Simulation summary

Compound & Space group & Case & Functional & Remark & Electron affinity [eV] & experiment \\
\hline
(11-20) Cd5 S1 Te4 surface & R3m & 9.2 Å slab & SCAN & - & 4.04 & - \\
(10-10) wurtzite AlAs surface & P6_3mc & 10.4 Å slab & LAK & - & 3.52 & AlAs (zincblende, F-43m): electron affinity 3.5 eV (298 K) \\
(001) B1 RbCl surface & - & 10.0 Å slab & LDA & - & 1.69 & RbCl (Fm-3m): electron affinity 0.5 eV (film, photoelectric yield with synchrotron radiation) \\
(001) pyrite-type CdS2 surface & - & 15.7 Å slab & PBE+rVV10L & doubtful: the k-points may have missed a band edge, or a crossing of bands & 3.68 & - \\
(0001) A-type La2O3 surface & - & 18.1 Å slab & HSE06@PBE & - & 0.92 & La2O3 (P-3m1): electron affinity 1.9 eV \\
(110) Ge1 Hf1 Te4 surface & Cmc2_1 & 7.7 Å slab & HSE06@PBE & - & 3.92 & - \\
Br1 O1 Sb1 & - & 2D slab & LDA & - & 5.33 & - \\
(110) Al1 Sb1 surface & F-43m & 6.6 Å slab & PBE & - & 4.86 & electron affinity 3.65 eV (single crystal, (110) face, photoelectric threshold minus gap) \\
Sb2Se3 & - & sheet & PBE+D3 & - & 4.49 & - \\
(110) Al1 In1 N5 Sc3 surface & I4mm & 8.9 Å slab & PBEsol & - & 3.07 & - \\
(11-20) Al1 Ga1 In1 P3 surface & P3m1 & 8.0 Å slab & PBE & - & 4.05 & - \\
InGa4P5 & R3m & (11-20) surface, 7.8 Å film & LDA & - & 4.21 & - \\
(001) orthorhombic SnF2 surface & - & 8.2 Å slab & HSE06@PBE & doubtful: the cells may differ in a second way, such as a distortion that only some of them made, so their differences needn't come from the stated change & 1.87 & - \\
BiSbTe3 & P2/m & sheet, 1 layer & PBE+D3(BJ) & - & 4.26 & - \\
Cd1 Cl2 & R-3m & 2D slab, 1 monolayer & PBEsol+D3(BJ) & - & 4.05 & - \\
S1 Te1 W1 & R3m & 2D slab, 2-layer & BLYP & doubtful & 5.28 & - \\
(110) F3 Fe1 Na1 surface & Cmcm & 6.0 Å slab & PBE & - & 3.54 & - \\
chalcopyrite LiInSe2 & I-42d & (110) surface, 6.3 Å film & revTPSS & - & 3.74 & - \\
MgTe & F-43m & (110) surface, 20.7 Å film & rSCAN & - & 3.21 & - \\
CdZnS2 & P3m1 & (11-20) surface, 7.9 Å film & PBEsol & - & 3.98 & - \\
B1 N1 & P-6m2 & 2D slab, 1 monolayer & revPBE & - & 1.09 & B1 N1 (cubic, F-43m): electron affinity -0.3 eV \\
VMoO5 & P4/n & sheet, 2 layers & r2SCAN+D3(BJ) & - & 5.76 & - \\
(010) Sb4 Se3 Te3 surface & C2/m & 4.2 Å slab & LDA & - & 3.96 & - \\
Bi1 Ge1 Sb1 Te4 & R3m & 2D slab, 1 monolayer & HSE06 & doubtful & 4.09 & - \\